crystal & symmetry & system & functional & remark & result & expt. \\
\hline
Tl$_{2}$NiMnO$_{6}$ & R3 & start: HSE06 & spin-polarised G₀W₀@HSE06 & - & HSE06+G0W0 offset of the lowest empty d level above the conduction band minimum 1.05 eV & - \\
BaGa2Ge2 & I4/mmm & - & DFT (PBE) & - & formation energy per atom -0.39 eV atom⁻¹ & - \\
Hg$_{2}$CdTe$_{2}$I$_{2}$ & I2$_{1}$2$_{1}$2$_{1}$ & temperature: 300 & Boltzmann equation in r2SCAN+rVV10 & - & direction-averaged lattice contribution to the thermal conductivity at room temperature from Boltzmann transport theory at the r2SCAN level 0.22 W/m-K & - \\
KNbSe$_{2}$ & P6$_{3}$mc & - & DD-r2SCANH with spin-orbit coupling & - & DD-r2SCANH minimum direct gap minus fundamental gap 0.16 eV & - \\
BaAl$_{2}$Si$_{2}$O$_{8}$ & P$\bar{3}$ & at: L & r2SCAN, harmonic & - & lowest zone-center optical phonon frequency from r2SCAN (imaginary modes shown as negative) 85 1/cm; r2SCAN maximum zone-center phonon frequency without the nonanalytic correction 1177 1/cm; softest cell-doubling zone-boundary phonon in r2SCAN (imaginary frequencies given as negative) -21 1/cm; largest imaginary phonon frequency (r2SCAN, given as negative, 0 if none) -21 1/cm; ω$_{max}$ (r2SCAN) 1264 1/cm; lowest phonon frequency at the L point (r2SCAN, negative values indicate imaginary modes) -21 1/cm & - \\
Heusler Co$_{2}$MnSn & - & - & r2SCAN meta-GGA & - & maximum on-site magnetic moment 3.40 μB; magnetization 1.15 T; magnitude of the spin polarisation of the Fermi-level density of states 29 %; ferromagnetic stabilization energy relative to the lowest competing magnetic order 103 meV per magnetic atom & ordered moment 4 μB (L2_1, for Mn); Co2MnSn (Fm-3m): saturation magnetisation 0.993 T (298 K, effective magnetisation, includes small anisotropy contribution; 100 nm film, ferromagnetic resonance) \\
CaPd$_{2}$As$_{2}$ & P4/mmm & - & r2SCAN meta-GGA & - & average volume per atom 19.2 A^3/atom & - \\
Ca2HoSbO6 & Pc & - & r2SCAN meta-GGA & 4f levels left out & calculated minimum direct band gap 4.90 eV & - \\
InSbO$_{4}$ & I4$_{1}$md & - & HSE06 hybrid DFT & - & magnetic moment per atom 0.00 Bohr magnetons per atom & - \\
AlICl4 & C2/c & - & rev-vdW-DF2 & - & magnetic moment per atom 0.00 Bohr magnetons per atom & - \\
C15 LaNi2 & Fd-3m & - & r2SCAN meta-GGA & - & average volume per atom 16.3 A^3/atom & volume 16.80 Å³/atom (diffraction) \\
LaNi2As2 & P4/nmm & - & r2SCAN meta-GGA & - & room-temperature resistivity 48.4 μΩ·cm & - \\
double perovskite Ba$_{2}$ScSbO$_{6}$ & - & - & r2SCAN meta-GGA & - & largest principal effective mass of holes 2.01 m_e; splitting between the top two valence bands at the VBM 0.00 eV; closest approach in energy of the next band to the lowest conduction band in the vicinity of the CBM 1.01 eV; smallest energy separation to the next band among states near the valence band maximum 0.00 eV; energy separation between the CBM and the opposite-spin conduction band edge 0.00 eV; absolute VBM offset between spin channels 0.00 eV & - \\
BaGaSi & P$\bar{6}$m2 & - & r2SCAN meta-GGA & - & average volume per atom 26.7 A^3/atom & - \\
Li$_{2}$C$_{2}$O$_{4}$ & P2$_{1}$/c & - & the Bethe-Salpeter equation (on r2SCAN's bands) & - & lowest singlet exciton binding energy from the Bethe–Salpeter equation 2.906 eV; energy difference ΔE between the lowest bright exciton and the lowest singlet state 1605 meV; total oscillator strength f$_{tot}$ of the first bright exciton 0.13 per nm³; polarization-maximized oscillator strength of the lowest bright excitonic transition 0.4 per nm³; energy of the lowest singlet exciton relative to the lowest triplet 546.7 meV & - \\
wurtsalt ZnZrN$_{2}$ & - & - & HSE06 hybrid DFT & - & calculated minimum direct band gap 3.94 eV & - \\